Computed values

Ga₃B₂P₃Sb₂ (R3m)
functional: DFT (PBE)
theoretical band gap: 0.0 eV

Hg₂SeTe (P3m1)
functional: PET-MAD-S 1.6 (machine-learned potential)
volume: 33 Å³/atom

La₂YAl₃O₉ (lanthanum yttrium aluminum oxide) (Cmmm), (001) plane strained biaxially by +1%
functional: DFT (PBE)
energy relative to the unstrained cell: 2.255 meV/atom
mean in-plane stress, positive in tension: 3.555 GPa

RuCoSi₄ (ruthenium cobalt silicide) (P4/mmm)
functional: DFT (PBEsol)
density of states within about 0.2 eV of the Fermi level: 0.439 states/eV per atom

Mo₂SSe₂Te (P2₁/m), (001) plane strained biaxially by +1.2%
functional: r²SCAN+D3(BJ)
hole mass (harmonic mean over directions): 0.998 m_e
energy relative to the unstrained cell: 3.679 meV/atom
mean in-plane stress, positive in tension: 2.365 GPa

Y₆ScAlN₈ (yttrium scandium aluminum nitride) (P2/m)
functional: PET-MAD-S 1.6 (machine-learned potential)
volume: 14 Å³/atom

ZrSn3S8, sheet, +1.2% biaxial strain in its plane
functional: DFT (PBEsol)
ionization energy: 6.6 eV

CdGeCO (P3m1)
functional: r²SCAN+rVV10
volume: 15 Å³/atom

Sc₂Y₂AlN₅ (scandium yttrium aluminum nitride) (R3m), (0001) plane strained biaxially by +0.75%
functional: DFT (PBEsol)
lattice constant a: 3.256 Å
lattice constant c: 39.14 Å
density: 5.057 g/cm³
mean distance to the nearest neighbour: 2.262 Å
shortest distance from N to its first shell of neighbours: 2.177 Å
longest distance from N to its first shell of neighbours: 2.371 Å

Pb₃Co₂Ge₄O₁₄ (P1)
functional: PBE+U
volume: 14 Å³/atom

CdZnSSe (P3m1)
functional: DFT (PBEsol)
lattice constant a: 4.009 Å
lattice constant c: 6.716 Å
density: 5.130 g/cm³
mean distance to the nearest neighbour: 2.437 Å

HfZrO₄ (HZO) (P-4m2), P = 3 GPa
functional: DFT (PBEsol)
remark: without LO-TO splitting
highest zone-center phonon frequency: 664 cm-1

Pt-Ag compound PtAg₃ (Pm-3m)
functional: DFT (PBE)
volume: 17 Å³/atom

rock-salt ScN (Fm-3m), +1.6% biaxial strain in the (001) plane
functional: SCAN
theoretical band gap: 0.3 eV
expt.: unstrained ScN (Fm-3m): band gap 0.9 eV

MnCoS₂ (manganese cobalt sulfide) (R-3m)
functional: DFT (PBEsol)
net magnetic moment: 1.1 μB/atom

Sb₃In₂GaSe₆Te₃, two-dimensional crystal
functional: hybrid DFT (HSE06)
remark: doubtful
electron affinity: 4.0 eV

BaPbZr₂O₆ (barium lead zirconium oxide) (Pmm2), (001) in-plane biaxial strain of +3%, no out-of-plane cell relaxation
functional: DFT (LDA)
energy relative to the unstrained cell: 26.72 meV/atom
mean in-plane stress, positive in tension: 9.589 GPa

GeSiO₄ (C2), (001) plane strained biaxially by +0.75%
functional: DFT (PBE)
lattice constant a: 5.082 Å
lattice constant b: 9.062 Å
lattice constant c: 8.520 Å
density: 2.789 g/cm³
mean distance to the nearest neighbour: 1.658 Å
shortest distance from O to its first shell of neighbours: 1.617 Å

MgCd₂ZnO₄ (magnesium cadmium zinc oxide) (Pm), +3% [001] uniaxial strain, lateral dimensions fixed
functional: DFT (PBEsol)
mean distance to the nearest neighbour: 2.049 Å
shortest distance from Mg to its first shell of neighbours: 1.989 Å
longest distance from Mg to its first shell of neighbours: 2.016 Å

Al2Zr2O7 (C2/m), at 4 GPa
functional: DFT (PBEsol)
hole mass (harmonic mean over directions): 1.591 m_e

rock-salt TiN (Fm-3m)
functional: DFT (PBEsol)
density of states within about 0.2 eV of the Fermi level: 0.403 states/eV per atom
mean Fermi velocity: 7.316 10⁵ m/s

ZnGeN2 (P-6m2)
functional: PET-OMAD-S (machine-learned potential)
elastic constant C44: 109.2 GPa

Ga₄S₃Te₃ (Immm), P = 1 GPa
functional: DFT (LDA)
density of states within about 0.2 eV of the Fermi level: 0.387 states/eV per atom

SbFeNi2O6 (P21/c)
functional: PBE+U
volume: 11 Å³/atom

Mn-Co-Pt-Ni compound MnCoPtNi (Pmmm), (001) plane strained biaxially by +4.5%
functional: DFT (r2SCAN)
density of states within about 0.2 eV of the Fermi level: 0.532 states/eV per atom
mean Fermi velocity: 4.945 10⁵ m/s
spin polarisation near the Fermi level: -34.28 %
largest spin moment on one atom: 3.860 μB

CoNiSi₄ (cobalt nickel silicide) (P4/mmm)
functional: GFN1-xTB (tight binding)
volume: 14 Å³/atom

YbBi₂O₄Cl (P4/mmm)
functional: MACE-MPA-0 (machine-learned potential)
volume: 18 Å³/atom
expt.: volume 16.21 Å³/atom (diffraction)

ScLuO₃ (scandium lutetium oxide) (P3m1)
functional: WC
hole mass (harmonic mean over directions): 0.848 m_e

Y₃Ni₆Si₂ (yttrium nickel silicide) (Im-3m), under uniaxial strain of +1.2% in the [111] direction
functional: DFT (PBE)
theoretical band gap: 0.0 eV

LaLuAl2O6 (P4/nbm)
functional: MACE-MPA-0 (machine-learned potential)
lowest optical phonon at the zone centre (negative if imaginary): -178.4 cm⁻¹

Ba2TiRuO6 (P4/mmm), -1.5% biaxial strain in the (001) plane
functional: DFT (PBEsol)
density of states within about 0.2 eV of the Fermi level: 0.365 states/eV per atom
energy relative to the unstrained cell: 7.161 meV/atom
mean in-plane stress, positive in tension: -5.897 GPa

rock-salt LiCl (Fm-3m), +1% biaxial strain in the (110) plane
functional: DFT (LDA)
energy relative to the unstrained cell: 0.824 meV/atom
mean in-plane stress, positive in tension: 0.847 GPa